Calculated properties

Experiment gives undoped ZnSe0.5Te0.5 (alloy, F-43m) a band gap of 2.3 eV.
Task: estimate the PBEsol result for a neutral vacant Te site in ordered ZnSe0.5Te0.5 (R3m, #160) (in-plane biaxial strain of +0.5%, (0001) orientation (pseudocubic {111}), 28-atom simulation cell).
Answer: calculated widest gap in the density of states around EF 1.069 eV and calculated E_LUMO − E_HOMO 1.069 eV

Q: What does HSE03 give for AlBNP (P-6m2, #187)?
A: The calculated widest gap in the density of states around EF is 1.075 eV and the calculated E_LUMO − E_HOMO is 1.075 eV.

Task: estimate the r2SCANh result for TiSiO4 (C2, #5).
Answer: calculated widest gap in the density of states around EF 5.222 eV and calculated E_LUMO − E_HOMO 5.222 eV

Task: estimate the r²SCAN result for Al substituting for Zn in CaZn2As2 (P-3m1) (1 in 12).
Answer: calculated widest gap in the density of states around EF 0.643 eV and calculated E_LUMO − E_HOMO 0.000 eV

Task: estimate the r2SCAN+rVV10 result for a Hf-for-Bi substitution (site 2 of 3) in Bi3SbTe6 (R3m, #160) (1 of 12 replaced).
Answer: calculated widest gap in the density of states around EF 0.610 eV and calculated E_LUMO − E_HOMO 0.000 eV

Q: What does r²SCAN give for a neutral vacant O site (site 2 of 4) in HfSn3O8 (Pmmm, #47) (24-site supercell)?
A: The calculated widest gap in the density of states around EF is 1.259 eV and the calculated E_LUMO − E_HOMO is 1.259 eV.

In experiments on WSSe (P3m1), the optical gap is 1.84 eV (film, 1 layer, photoluminescence band centre).
Q: What does HSE06@PBE give for a neutral vacant S site in WSSe (P-3m1, #164) (biaxially strained by +1.5% in the (0001) plane (ordered-cell indices), supercell of 24 atoms)?
A: The calculated widest gap in the density of states around EF is 0.834 eV and the calculated E_LUMO − E_HOMO is 0.834 eV.

Task: estimate the rev-vdW-DF2 result for a Bi-for-Se substitution (next to 3 Mo) in WMoSe2Te2 (P3m1, #156) (1 of 8 replaced).
Answer: calculated widest gap in the density of states around EF 0.445 eV and calculated E_LUMO − E_HOMO 0.000 eV

Q: What does PBE give for Mg4S2SeTe (P3m1, #156)?
A: The calculated widest gap in the density of states around EF is 1.326 eV and the calculated E_LUMO − E_HOMO is 1.326 eV.

Q: What does PBE0 give for neutral Si on the N site (site 8 of 8) in ordered Ge0.5Si2.5N4 (Pm, #6) (28-site supercell) (remark: doubtful)?
A: The calculated widest gap in the density of states around EF is 2.208 eV.

Task: estimate the revTPSS result for a sheet of Sn3S2Se4.
Answer: calculated widest gap in the density of states around EF 1.005 eV and calculated E_LUMO − E_HOMO 1.005 eV

Measurements on undoped RbBr (rocksalt, Fm-3m) find a band gap of 7.4 eV.
Q: What does HSE06 give for a neutral Br vacancy in rock-salt RbBr (Fm-3m) (32-atom cell)?
A: The calculated widest gap in the density of states around EF is 4.348 eV, the calculated E_LUMO − E_HOMO is 0.381 eV and the maximum site-projected spin moment is 0.009 Bohr magnetons.